DFT results

Formula	Space group	System	Method	Remark	Result	experimental value
W2SiP	P4mm	-	hybrid DFT (HSE06)	-	lowest optical phonon at the zone centre (negative if imaginary) 162.3 cm⁻¹	-
BSe	R-3m	-1% biaxial strain in the (0001) plane	MACE-MPA-0+D3(BJ) (machine-learned potential)	doubtful: it relaxed to a cell whose proportions differ from the given one's by over 8%	volume 18 Å³ per atom	-
HfPt2Ga	P63/mmc	-	DFT (PBEsol)	-	bulk modulus 203 GPa	-
KIn2TaSe4	I-42m	-	DFT (r2SCAN)	-	mean electronic relative permittivity 6.804; long-wavelength refractive index (mean over directions) 2.608	-
Ni3AgAu2In6	R-3	+3% biaxial strain in the (0001) plane	PET-MAD-S 1.6 (machine-learned potential)	-	energy relative to the unstrained cell 13.95 meV/atom; mean in-plane stress, positive in tension 3.599 GPa	-
KGdTe2	R-3m	+1.6% uniaxial strain along [0001]	r2SCAN0	-	largest spin moment on one atom 6.856 μB	-
Hf3VSi4	Pmmm	-	hybrid DFT (HSE06)	-	density of states within about 0.2 eV of the Fermi level 0.365 states/eV per atom	-
GeIrF6	R-3	-	DFT (r2SCAN)	without LO-TO splitting	top optical phonon 488 cm⁻¹	-
SrCuZn2In	Imm2	-	AM05	-	energy of formation -0.1 eV per atom	-
FrLiHgS2	I-4m2	+1.5% shear strain between [110] and [001]	DFT (PBEsol)	-	lowest optical phonon at the zone centre (negative if imaginary) 40.14 cm⁻¹	-
TaNbCN	P63mc	-	DFT (PBEsol)	-	bulk modulus 318 GPa	-
MgV4AlC2	P-6m2	-	hybrid DFT (HSE06)	-	theoretical band gap 0.0 eV	-
ordered Hf1.5Zr0.5CN	P-6m2	-	vdW-DF-cx	-	energy of formation -1.4 eV per atom	-
Ga5P4Sb	I-4m2	-	DFT (r2SCAN)	-	mean electron mass 0.20 electron masses	-
chalcopyrite MgGeP2	-	-1% biaxial strain in the (100) plane	hybrid DFT (HSE06)	-	volume 22 Å³ per atom	-
CrMn2Ni	Fm-3m	-	DFT (PBEsol)	doubtful	energy of formation 0.1 eV per atom	-
TlInF2	Imma	-	r2SCAN+rVV10	-	theoretical band gap 1.9 eV	-
HgBe4S5	I-4m2	-	DFT (PBEsol)	-	mean electron mass 0.42 electron masses	-
Al3PAs2	I-4m2	-	DFT (LDA)	-	volume 22 Å³ per atom	-
AlB4N5	I-4	at 4 GPa	DFT (r2SCAN)	without LO-TO splitting	top optical phonon 1061 cm⁻¹	-
TiIrPtNi	Pmmm	-	DFT (PBEsol)	-	bulk modulus 268 GPa	-
Ba2La4SO7	R3m	+4.5% biaxial strain in the (0001) plane	hybrid DFT (HSE06)	-	theoretical band gap 4.5 eV	-
2H-CuAlO2	P63/mmc	+1% biaxial strain in the (11-20) plane	DFT (PBEsol)	-	volume 10 Å³ per atom	unstrained CuAlO2 (P63/mmc): volume 9.99 Å³/atom (diffraction)
Ta2B	R3m	-	DFT (PBEsol)	-	energy of formation -0.3 eV per atom	-